With DFT-HSE06, we obtain for Ca3Mg2Cu2As4 [P-3m1] a calculated band gap of 0.9 eV. With mBEEF, we obtain for 15R-zinc(II) sulfide (remark: doubtful: a label or description may not fit the structure that was computed) a calculated band gap of 3.1 eV. When ZnS (zinc blende, F-43m) is measured, the band gap is 3.7 eV. Calculations on Ba3V2O8 (barium orthovanadate) [R-3m] (+0.75% axial strain in the [1-100] direction) with DFT-PBEsol yield a calculated band gap of 3.8 eV. As measured, unstrained Ba3V2O8 (R-3m) has an optical gap of 3.57 eV (powder, diffuse reflectance edge). With WC, we obtain for RbIn4I5 [I4/m] a calculated band gap of 1.7 eV. With DFT-r2SCAN, we obtain for MgZn4S4Te [R3m] (in the CdZn4S4Te lattice) a calculated band gap of 0.7 eV. Calculations on HgZn2SeTe2 [Imm2] (+1% axial strain in the [010] direction) with DFT-HSE06 yield a calculated band gap of 1.0 eV. Calculations on ordered Ge0.5Si0.5O2 [I-4] with HSE12 yield a calculated band gap of 7.4 eV. With DFT-PBEsol, we obtain for stannite-type copper zinc tin sulfide (-1.5% axial strain in the [100] direction) a calculated band gap of 0.0 eV. Calculations on ordered Cd0.5Hg0.5S [C2] with TASK yield a calculated band gap of 1.8 eV. With DFT-r2SCAN, we obtain for MgZr3 [Fmmm] a calculated band gap of 0.0 eV. With DFT-HSE06, we obtain for ZrTiNb2N4 [Pmmm] (in the ZrTiV2N4 lattice) a calculated band gap of 0.0 eV. Calculations on IrPt3Si8 [Pm-3m] with DFT-r2SCAN yield a calculated band gap of 0.0 eV.